Simulation summary

PtCd<sub>2</sub>Zn (No. 123) (uniaxial strain ε = -1% along [001]) was studied in SevenNet-l3i5 (machine-learned potential), where its mean atomic volume equals 18.3 Å³/atom.
PtSeTe (No. 156) was studied in r²SCAN+D3(BJ), where its density of states within about 0.2 eV of the Fermi energy equals 0.287 states/eV per atom and its avg. Fermi velocity v<sub>F</sub> equals 5.062 10⁵ m/s.
ScAlNb<sub>2</sub>O<sub>8</sub> (No. 21) ((010)-plane biaxial strain: +2.4%) was studied in optB88-vdW (remark: doubtful), where its CBM effective mass equals 0.48 m_0.
Within PBE+D3(BJ), BiSbSTe<sub>2</sub> (No. 160) ((0001)-plane biaxial strain: +1.2%) is found to have a directionally averaged hole effective mass (harmonic mean) of 0.150 m_0, a strain-induced change in total energy of 1.962 meV per atom and an average of the two in-plane principal stresses (tension taken as positive) of 0.880 GPa.
Sc2CO (P-6m2) was studied in PBEsol, where its mean atomic volume equals 13.8 Å³/atom.
A 2D sheet of In<sub>2</sub>GaSb<sub>3</sub>Se<sub>9</sub> was studied in GLLB-SC, where its calculated VBM–CBM gap equals 1.36 eV.
Co<sub>3</sub>Pd (No. 166) (under biaxial strain of -3% in the (0001) plane, other dimensions fixed) was studied in PBEsol, where its mean NN distance equals 2.422 Å, its shortest Pd–X distance (X in the first shell) equals 2.480 Å and its maximum first-shell Pd–neighbour separation r<sub>max</sub> equals 2.604 Å.
Pb<sub>8</sub>S<sub>6</sub>SeTe (No. 166) (uniaxial strain ε = -1.5% along [0001]) was studied in WC (remark: doubtful: the gap is so narrow that the bands may be inverted), where its directionally averaged hole effective mass (harmonic mean) equals 0.116 m_0.
Within PBEsol, geikielite (MgTiO3) (R-3) (-2% uniaxial strain along [11-20]) (remark: doubtful) is found to have a directionally averaged hole effective mass (harmonic mean) of 1.721 m_0.
Within PET-OMat-S (machine-learned potential), YZrPt4 (F-43m) is found to have a mean atomic volume of 18.3 Å³/atom.
Experimentally, unstrained CuMnO2 (C2/m) has a volume of 11.38 Å³/atom (diffraction). Within PBE, CuMnO2 (P-1) (+1.5% uniaxial strain along [001]) is found to have a mean atomic volume of 11.9 Å³/atom.
MnFe<sub>3</sub>Ni<sub>12</sub> (No. 123) ((001)-plane biaxial strain: +0.8%) was studied in PBEsol, where its total magnetic moment per atom equals 1.21 μB/atom.
Within LDA, Al4C2Ge (R3m) (at 4 GPa) is found to have a density of states within about 0.2 eV of the Fermi energy of 0.251 states/eV per atom.
Within PBE, CsOs2O6 (Fd-3m) is found to have a density of states within about 0.4 eV of the Fermi energy of 0.649 states/eV per atom.
Within PBE, Sc<sub>4</sub>Ti<sub>3</sub>O<sub>12</sub> (No. 148) is found to have a ΔE<sub>f</sub> of -3.23 eV per atom.
In experiments on W (Im-3m), the volume is 15.85 Å³/atom (diffraction). face-centered cubic tungsten was studied in PBE, where its mean atomic volume equals 16.5 Å³/atom.
TaAs (P-62m) was studied in PBE, where its incompressibility equals 137 GPa.
In experiments on unstrained C (diamond, Fd-3m), the smallest direct gap is 7.02 eV (single crystal, 295 K, reflectance). Within PBE0@PBE, lonsdaleite (C) (P63/mmc) (-0.8% biaxial strain in the (0001) plane) is found to have a calculated direct band gap of 7.101 eV.
Within PBE, Ba2TiPbO6 (P4/mmm) (at 2.5 GPa) is found to have a density of states within about 0.2 eV of the Fermi energy of 0.023 states/eV per atom.
Within PBEsol, Ti<sub>3</sub>Zn (No. 25) ((001)-plane biaxial strain: +0.75%) is found to have a density of states within about 0.2 eV of the Fermi energy of 1.039 states/eV per atom, an avg. Fermi velocity v<sub>F</sub> of 1.490 10⁵ m/s, a strain-induced change in total energy of 0.498 meV per atom and an average of the two in-plane principal stresses (tension taken as positive) of 1.463 GPa.
Measurements on NaScO2 (R-3m) at ambient pressure find a volume of 11.77 Å³/atom (diffraction). Within SevenNet-l3i5 (machine-learned potential), NaScO<sub>2</sub> (No. 141) (6 GPa) is found to have a mean atomic volume of 11.1 Å³/atom.
dhcp gold (input structure in space group P63/mmc) was studied in PET-MAD-S 1.6 (machine-learned potential), where its structural energy difference ΔE relative to the fcc phase equals 9.42 meV per atom.
Within PBEsol, rhombohedral BiAlO<sub>3</sub> (2.5 GPa) is found to have a calculated VBM–CBM gap of 2.80 eV.
Within PET-MAD-S 1.6 (machine-learned potential), InGaSb2 (P3m1) (+1.5% shear strain between [11-20] and [1-100]) (remark: without LO-TO splitting) is found to have a highest Γ-point phonon frequency of 205 cm^-1.
Within BLYP, Zr3Sn3N8 (R3) (remark: doubtful) is found to have a directionally averaged hole effective mass (harmonic mean) of 2.497 m_0.
Within PBE, TaNb2Ru3 (P4/mmm) (-3.6% biaxial strain in the (100) plane) is found to have a c-axis lattice parameter of 9.890 Å, a calculated density of 11.81 g/cc, a mean NN distance of 2.719 Å, a shortest Ta–X distance (X in the first shell) of 2.703 Å, a maximum first-shell Ta–neighbour separation r<sub>max</sub> of 2.703 Å and an ε<sub>zz</sub> (z normal to the (100) plane) of 5.515 %.
Within PBE, WGeSi (No. 107) (under biaxial strain of +2.25% in the (100) plane, other dimensions fixed) is found to have a density of states within about 0.2 eV of the Fermi energy of 0.217 states/eV per atom and an avg. Fermi velocity v<sub>F</sub> of 4.562 10⁵ m/s.
Li<sub>2</sub>GeMoO<sub>6</sub> (No. 148) (+1.5% [11-20]/[1-100] shear strain) was studied in PBEsol (remark: without LO-TO splitting), where its highest Γ-point phonon frequency equals 858 cm^-1.
Cu2InScO4 (P-3m1) (+0.75% biaxial strain in the (11-20) plane) was studied in PBE, where its strain-induced change in total energy equals 1.177 meV per atom and its average of the two in-plane principal stresses (tension taken as positive) equals 2.046 GPa.
In3GaO6 (R3) was studied in SevenNet-l3i5 (machine-learned potential), where its mean atomic volume equals 12.4 Å³/atom.
A 2D sheet of Bi<sub>2</sub>Sb<sub>2</sub>SeTe<sub>5</sub> (uniaxially strained by +0.75% along a shortest lattice vector) was studied in PBEsol, where its strain-induced change in total energy equals 0.262 meV per atom and its σ<sub>2D</sub> (uniaxial, tensile positive) equals 0.434 N/m.
Within PBE+D3+SOC, Mg<sub>2</sub>CdZnTe<sub>4</sub> (No. 6) (remark: doubtful: it includes the strain energy of another functional's geometry) is found to have a ΔE<sub>f</sub> of -0.55 eV per atom.